Computed values

At the WC level, Lu₂Pb₂O₅ (space group P4/mmm) (constrained to the Ba₂Lu₂O₅ lattice) shows a hole mass (harmonic mean over directions) of 0.535 m_e.
At the HISS level, Ir₂W (space group C2/m) shows a density of states within about 0.2 eV of the Fermi level of 0.496 states/eV per atom.
At the GW (G0W0@r2SCAN) level, C₃₀H₁₈ (space group P2₁/c) shows a calculated smallest direct gap of 4.180 eV.
At the DFT-r2SCAN level, RuCrV₂N₄ (space group P3m1) (-1.2% uniaxial deformation along [1-100]) shows a density of states within about 0.2 eV of the Fermi level of 0.586 states/eV per atom, an energy relative to the unstrained cell of 1.984 meV/atom and a uniaxial stress, positive in tension of -5.946 GPa.
At the DFT-HSE06 level, VZn₂Se₄ (space group I-4) (biaxially strained by +2.4% in the (001) plane) shows a largest spin moment on one atom of 1.210 μB.
According to DFT-PBEsol, PbGe₃O₈ (space group C2/m) has a volume of 10.5 Å³ per atom.
According to DFT-HSE06, AlScSrSe₄ (space group P4/nbm) has a density of 3.917 g/cm³, a mean distance to the nearest neighbour of 2.555 Å, a lattice constant a of 7.831 Å, a lattice constant c of 6.573 Å and a mean distance from the Sc site to its 4 nearest neighbours of 2.576 Å.
At the MS-B86bl level, NiV (space group I4₁/amd) shows a calculated band gap of 0.00 eV.
According to DFT-HSE06, PbMg₃H₂ (space group Cmcm) has an energy of formation of -0.14 eV per atom.
At the PBEsol+DMFT level, PbFe₃Te₂ (space group P6₃/mmc) shows a largest lasting moment of a d shell in the paramagnet of 2.503 μB and a largest instantaneous moment of a d shell of 2.720 μB.
When GaTe0.5Se0.5 (alloy, monoclinic, C2/m) is measured, the band gap is 1.8 eV (nanostructure, photoluminescence). According to rev-vdW-DF2, ordered GaTe₀.₅Se₀.₅ (space group P-3m1) (under 4 GPa pressure) (remark: doubtful: the gap is so narrow that the bands may be crossed or inverted) has a calculated band gap of 0.04 eV.
According to HSEsol, TaRuPb₂O₆ (space group P4/mmm) has a largest spin moment on one atom of 0.767 μB.
According to DFT-r2SCAN, Rh₃Ta (space group P6₃/mmc) (constrained to the TaCo₃ lattice) has a bulk modulus of 701 GPa.
According to DFT-PBEsol, Tl₂Ni₃SeS (space group R3m) has an elastic constant C33 of 115.1 GPa, an elastic constant C44 of 30.28 GPa, a Poisson's ratio (Hill average) of 0.336, a longitudinal speed of sound in a polycrystal of 3.358 km/s, a transverse speed of sound in a polycrystal of 1.669 km/s and an elastic Debye temperature of 216.5 K.
At the PET-MAD-S 1.6 (machine-learned potential) level, Au₃Mg₅ (space group Cmmm) (remark: without LO-TO splitting) shows a top optical phonon of 345 cm⁻¹.
At the DFT-r2SCAN level, Sn5SiN8 (space group R-3m) (on the lattice of Sn5GeN8) shows a mean distance to the nearest neighbour of 2.048 Å and a mean distance from the Si site to its 6 nearest neighbours of 2.009 Å.
According to DFT-r2SCAN, Mg5Ni3O8 (space group R-3m) (spins up-up-down) has a largest spin moment on one atom of 1.684 μB and an energy relative to the parallel start of 7.847 meV per Ni atom.
At the DFT-HSE06 level, Ni₅Au₂Rh₄ (space group P-1) (remark: doubtful: the cell isn't fully relaxed) shows a density of states within about 0.4 eV of the Fermi level of 0.381 states/eV per atom, a spin polarisation near the Fermi level of -36.84 % and a largest spin moment on one atom of 1.177 μB.
According to rev-vdW-DF2, GeIn₂Te₄ (space group R-3m) has a volume of 30.1 Å³ per atom.
At the PET-OMat-S (machine-learned potential) level, CuCaAsF (space group P4/nmm) (uniaxial strain ∥ [100]: +1%, transverse dimensions constant) shows an energy relative to the unstrained cell of 0.517 meV/atom and a uniaxial stress, positive in tension of 0.981 GPa.
At the MS2 level, WMoO6 (space group P4/mmm) (remark: doubtful: it includes the strain energy of another functional's geometry) shows an energy of formation of -2.03 eV per atom.
According to rVV10, AuSnBi (space group I4mm) has a density of states within about 0.2 eV of the Fermi level of 0.437 states/eV per atom.
As measured, C4Cl6Ge2O4Ru (P21/c) at ambient pressure has a volume of 22.58 Å³/atom (diffraction). At the r2SCAN+rVV10 level, C₄Cl₆Ge₂O₄Ru (space group P2₁/c) (under 4 GPa pressure) shows a volume of 17.7 Å³ per atom.
At the PET-OMat-S (machine-learned potential) level, Al₃Rh₄Ir₂Ge₃ (space group Pmmm) shows a volume of 14.1 Å³ per atom.